Computed values

ordered MoOI₀.₅Cl₃.₅ [P1], under 0.5 GPa pressure / HSE06 / theoretical smallest direct gap: 1.226 eV
Y₄AlSiNO₈ [P2₁/c] / HSE06 / theoretical smallest direct gap: 5.415 eV
C4H6N2Se4 [P-1], at 1 GPa / LC-ωPBE / theoretical smallest direct gap: 5.815 eV
CuAlSiTe₄ [I4̄] / PBEsol / theoretical smallest direct gap: 1.233 eV
M'-LuTaO₄ [P2/c] / PBE0 / theoretical smallest direct gap: 6.779 eV / median energy of the optical transitions: 11.50 eV
MgAu₂F₁₂ [P4̄m2], under 1 GPa pressure / B3LYP / theoretical smallest direct gap: 3.512 eV
C₅H₅NTe₃ [P1̄], under 1.5 GPa pressure / LDA (remark: doubtful: the gap is so narrow that the bands may be crossed or inverted) / theoretical smallest direct gap: 0.202 eV
Ta₂O₅ [Pbam] / PBEsol / theoretical smallest direct gap: 2.941 eV [measured: Ta2O5 (Amm2): band gap = 4.0 eV (powder, diffuse reflectance)]